Computed values

Crystal  Space group  System  Method  Remark  Result  experimental value
LiCo₂  #194  ferromagnetic  DFT-PBEsol  -  lattice constant a 4.664 Å; lattice constant c 7.536 Å; density 5.838 g/cm³; mean distance to the nearest neighbour 2.429 Å  -
Cd3ZnS2Se2  P3m1  -  DFT-PBE  -  lattice constant a 4.193 Å; lattice constant c 13.76 Å; density 4.951 g/cm³; mean distance to the nearest neighbour 2.538 Å  -
Ge₂ScGaS₅  #156  at p = 4 GPa  rev-vdW-DF2  -  lattice constant a 3.648 Å; lattice constant c 14.56 Å; density 4.159 g/cm³; mean distance to the nearest neighbour 2.517 Å; shortest distance from Sc to its first shell of neighbours 2.461 Å; longest distance from Sc to its first shell of neighbours 2.669 Å  -
YSc₂In₂N₅  #8  biaxial ε_∥ = -1%, (001) plane  DFT-PBEsol  -  lattice constant a 10.71 Å; lattice constant b 3.246 Å; lattice constant c 7.989 Å; density 6.494 g/cm³; mean distance to the nearest neighbour 2.260 Å; shortest distance from Y to its first shell of neighbours 2.316 Å  -
Rb₃Au₃Sb₂  #166  -0.75% [0001] uniaxial strain  DFT-PBE  -  lattice constant a 6.682 Å; lattice constant c 21.82 Å; density 6.441 g/cm³; mean distance to the nearest neighbour 3.082 Å; shortest distance from Sb to its first shell of neighbours 2.682 Å; longest distance from Sb to its first shell of neighbours 2.682 Å  unstrained Rb3Au3Sb2 (R-3m): a = 6.443, c = 21.69 Å (cell listed by Materials Cloud)
BaCr2As2  I4/mmm  -  DFT-PBE  -  lattice constant a 3.974 Å; lattice constant c 13.70 Å; density 6.007 g/cm³; mean distance to the nearest neighbour 2.675 Å  a = 3.968, c = 13.632 Å (tetragonal ThCr2Si2 type, 300 K, X-ray diffraction)
SnGe3O8  C2/m  +1% biaxial strain in the (001) plane  DFT-PBE  -  lattice constant a 9.192 Å; lattice constant b 6.063 Å; lattice constant c 4.533 Å; density 6.108 g/cm³; mean distance to the nearest neighbour 1.934 Å; shortest distance from O to its first shell of neighbours 1.907 Å  -
TiSi (titanium monosilicide)  #65  -  DFT-PBE  -  lattice constant a 3.645 Å; lattice constant b 4.231 Å; lattice constant c 3.802 Å; density 4.302 g/cm³; mean distance to the nearest neighbour 2.634 Å; shortest distance from Ti to its first shell of neighbours 2.634 Å  TiSi (FeB type, Pnma): density 4.34 g/cm³
TiVO₄  #30  -2% [001] uniaxial strain  DFT (r2SCAN)  doubtful: the run may have ended in a false, metastable or unconverged electronic or spin state  lattice constant a 4.896 Å; lattice constant b 4.533 Å; density 4.539 g/cm³; mean distance to the nearest neighbour 1.856 Å; shortest distance from V to its first shell of neighbours 1.846 Å; longest distance from V to its first shell of neighbours 2.017 Å  -
AgInAsI  R3m  -1.5% biaxial strain in the (11-20) plane  DFT (LDA)  -  lattice constant a 4.279 Å; lattice constant c 21.85 Å; density 6.013 g/cm³; mean distance to the nearest neighbour 2.570 Å; shortest distance from As to its first shell of neighbours 2.466 Å; longest distance from As to its first shell of neighbours 2.588 Å  -
La₂CoPtSi₂  #59  -  DFT-PBE  -  lattice constant a 4.275 Å; lattice constant b 14.67 Å; lattice constant c 7.929 Å  -
TaNbN2  Ama2  -0.8% biaxial strain in the (100) plane  DFT-PBE  -  lattice constant a 5.799 Å; lattice constant b 5.864 Å; lattice constant c 10.16 Å; density 11.61 g/cm³; mean distance to the nearest neighbour 2.222 Å; shortest distance from Ta to its first shell of neighbours 2.217 Å  -
GeBiInTe₄  #119  at p = 4 GPa  DFT-PBE  -  lattice constant a 6.012 Å; lattice constant c 11.69 Å; density 7.132 g/cm³; mean distance to the nearest neighbour 2.897 Å; shortest distance from In to its first shell of neighbours 2.950 Å; longest distance from In to its first shell of neighbours 3.008 Å  -
TaAs (tantalum arsenide)  #109  biaxial ε_∥ = -1%, (001) plane  DFT-PBEsol  -  lattice constant a 3.398 Å; lattice constant c 11.73 Å; density 12.55 g/cm³; mean distance to the nearest neighbour 2.592 Å; shortest distance from As to its first shell of neighbours 2.592 Å; longest distance from As to its first shell of neighbours 2.593 Å  unstrained TaAs (body-centred tetragonal, I41md): a = 3.437, c = 11.656 Å (earlier structural studies)
Rb₃Mn₂ZnF₉  #194  -  PBE+U  -  lattice constant a 6.111 Å; lattice constant c 15.00 Å  -
CdFeOS  #160  -0.5% [0001] uniaxial strain  DFT-PBEsol  -  lattice constant a 3.290 Å; lattice constant c 17.83 Å; density 6.446 g/cm³; mean distance to the nearest neighbour 2.301 Å; shortest distance from Fe to its first shell of neighbours 2.239 Å; longest distance from Fe to its first shell of neighbours 2.367 Å  -
2H-BaMnO3  P63/mmc  -  DFT-PBE  -  lattice constant a 5.759 Å; lattice constant c 4.926 Å; density 5.640 g/cm³; mean distance to the nearest neighbour 2.114 Å  a = 5.7, c = 4.816 Å (295 K, powder X-ray diffraction); BaMnO3 (β, hexagonal, P63/mmc): density 6.07 g/cm³ (pycnometry)
ordered GaSe₀.₇₅S₀.₂₅  #160  biaxial ε_∥ = +1.6%, (0001) plane  PBE+D3(BJ)  -  lattice constant a 3.788 Å; lattice constant c 46.62 Å; density 4.711 g/cm³; mean distance to the nearest neighbour 2.448 Å; shortest distance from Se to its first shell of neighbours 2.480 Å; longest distance from Se to its first shell of neighbours 2.481 Å  -
In₃GaTeSe₃  #6  biaxial ε_∥ = -1.5%, (001) plane  r2SCAN+D3(BJ)  -  lattice constant a 6.864 Å; lattice constant b 3.970 Å; lattice constant c 8.886 Å; density 5.540 g/cm³; mean distance to the nearest neighbour 2.587 Å; shortest distance from Ga to its first shell of neighbours 2.469 Å  -
A15 triniobium aluminide  -  -  DFT-PBEsol  -  lattice constant a 5.138 Å; density 7.484 g/cm³; mean distance to the nearest neighbour 2.645 Å; shortest distance from Nb to its first shell of neighbours 2.569 Å; longest distance from Nb to its first shell of neighbours 3.147 Å  a = 5.182 Å (polycrystal, X-ray diffraction), density 7.29 g/cm³
Sr₂NbTiO₆  #123  -  DFT-PBE  -  lattice constant a 4.003 Å; lattice constant c 8.011 Å; density 5.330 g/cm³; mean distance to the nearest neighbour 2.146 Å; shortest distance from Ti to its first shell of neighbours 1.991 Å; longest distance from Ti to its first shell of neighbours 2.002 Å  -
Ga₂Al₂SbAs₃  #42  at p = 4 GPa  DFT-PBEsol  -  lattice constant a 8.051 Å; lattice constant b 8.045 Å; lattice constant c 11.35 Å; density 4.880 g/cm³; mean distance to the nearest neighbour 2.436 Å; shortest distance from Al to its first shell of neighbours 2.412 Å  -
Fe₃Co₂Ni₇  #115  -  DFT-PBEsol  -  lattice constant a 3.502 Å; lattice constant c 10.36 Å; density 9.101 g/cm³; mean distance to the nearest neighbour 2.451 Å  -
PbAlGeH  #156  -1.5% [0001] uniaxial strain  DFT-PBEsol  -  lattice constant a 4.239 Å; lattice constant c 4.670 Å; density 7.035 g/cm³; mean distance to the nearest neighbour 2.117 Å; shortest distance from H to its first shell of neighbours 1.731 Å; longest distance from H to its first shell of neighbours 1.731 Å  -
SrSnBr₄  #129  at p = 4 GPa  r2SCAN+rVV10  -  lattice constant a 5.407 Å; lattice constant c 11.20 Å; density 5.334 g/cm³; mean distance to the nearest neighbour 2.901 Å; shortest distance from Br to its first shell of neighbours 2.700 Å; longest distance from Br to its first shell of neighbours 3.386 Å  -
14H-silicon carbide  -  -  DFT (r2SCAN)  -  lattice constant a 3.078 Å; lattice constant c 35.23 Å; density 3.224 g/cm³; mean distance to the nearest neighbour 1.885 Å; shortest distance from Si to another atom 1.884 Å  a = 3.08, c = 35.277 Å (diffraction); SiC (phase not stated): density 3.16 g/cm³
CuPt-ordered InAs₀.₅Sb₀.₅  #160  -  DFT-PBEsol  -  lattice constant a 4.459 Å; lattice constant c 21.88 Å; density 5.636 g/cm³; mean distance to the nearest neighbour 2.686 Å  -
BaPbSn₂O₆  #123  -  DFT-PBEsol  -  lattice constant a 4.107 Å; lattice constant c 8.204 Å; density 8.136 g/cm³; mean distance to the nearest neighbour 2.216 Å  -
RhCo₂Ni  #25  -2.4% [010] uniaxial strain  DFT-PBE  -  lattice constant a 2.615 Å; lattice constant b 4.035 Å; lattice constant c 4.453 Å; density 9.877 g/cm³; mean distance to the nearest neighbour 2.496 Å; shortest distance from Co to its first shell of neighbours 2.481 Å  -
ZnTe  F-43m  -  DFT-PBE  -  lattice constant a 6.167 Å; density 5.465 g/cm³; mean distance to the nearest neighbour 2.670 Å  a = 6.07 Å (zinc blende), density 5.51 g/cm³ (300 K)
SnWO₅  #6  -  DFT-PBE  -  lattice constant a 3.826 Å; lattice constant b 3.802 Å; lattice constant c 6.835 Å; density 6.453 g/cm³; mean distance to the nearest neighbour 1.910 Å; β of the conventional cell 98.04 °  -
SrTiO3  Amm2  -1.5% uniaxial strain along [001]  DFT-PBE  -  lattice constant a 3.947 Å; lattice constant b 5.599 Å; lattice constant c 5.528 Å; density 4.988 g/cm³; mean distance to the nearest neighbour 2.071 Å; shortest distance from Sr to its first shell of neighbours 2.685 Å  unstrained SrTiO3 (cubic perovskite, Pm-3m): density 5.118 g/cm³ (ceramic, X-ray (theoretical) density from measured unit cell volume, X-ray diffraction)